Calculations on LaYSc2O6 (P4/mmm, #123) with PBE yield a volume per atom of 13 Å3/atom. Calculations on 4H-tin disulfide with LDA yield a hole eff. mass (directional harmonic avg.) of 1.373 m0. With PBE+D3(BJ), we obtain for HfSn2S6 (C2/m, #12) (under 6 GPa pressure) a lattice constant a of 12.33 angstrom, a b-axis length of 3.567 angstrom, a c lattice constant of 8.277 angstrom, a crystal density of 5.658 g/cm3, an average nearest-neighbour interatomic distance of 2.527 angstrom and a shortest S–neighbor distance in the first coordination shell of 2.512 angstrom. Calculations on Pb3C2Ge (P2_1, #4) with PET-MAD-S 1.6 (machine-learned potential) yield a volume per atom of 23 Å3/atom. With PBEsol, we obtain for Ce2YScO6 (P3m1) (at 2 GPa) a total magnetic moment per atom of 0.2 μB/atom. With PBE, we obtain for KNaH2Te2 (Pm, #6) (uniaxial strain ∥ [010]: +1.2%) a calculated Eg (direct) of 2.136 eV. Calculations on Sn3ZnO4 (C2/m, #12) with rev-vdW-DF2 yield a crystal density of 5.881 g/cm3, an average nearest-neighbour interatomic distance of 2.201 angstrom, a lattice constant a of 6.464 angstrom, a b-axis length of 3.638 angstrom, a c lattice constant of 23.32 angstrom and a conventional unit cell angle β of 91.19 degrees. Calculations on Cu2InAlO4 (P-3m1, #164) with LDA yield a volume per atom of 12 Å3/atom. With revTPSS, we obtain for PbMgSeTe (P3m1, #156) (under 1.5 GPa pressure) a volume per atom of 33 Å3/atom. With PBEsol, we obtain for HfZrCN (P3m1, #156) a K0 of 252 GPa. With PW91+U, we obtain for Mn3NCl3 (Pm-3m, #221) a total magnetic moment per atom of 2.1 μB/atom. Calculations on Al7P4As3 (R3m) (R3m order with 29% unlike pairs) with PBE yield a ΔHf of -0.6 eV per atom. Calculations on Mn2Rh2SbBi3 (Pm, #6) with MACE-MPA-0 (machine-learned potential) yield a VRH shear modulus G of 33.36 GPa and an E_Hill of 87.27 GPa. With PBEsol, we obtain for PtSn4 (Ccce, #68) (+1.5% equibiaxial strain in (001)) (remark: doubtful) a mean density of states in a window of roughly ±0.2 eV centred on EF of 0.355 states/eV per atom and an energy relative to the unstrained structure of 3.530 meV atom⁻¹. Calculations on ZrTeS5 (Amm2, #38) with PBEsol yield a mean density of states in a window of roughly ±0.2 eV centred on EF of 0.413 states/eV per atom. Calculations on Ta (Im-3m) with PBEsol yield a volume per atom of 18 Å3/atom. When Ta (Im-3m) is measured, the volume is 18.01 Å³/atom (diffraction).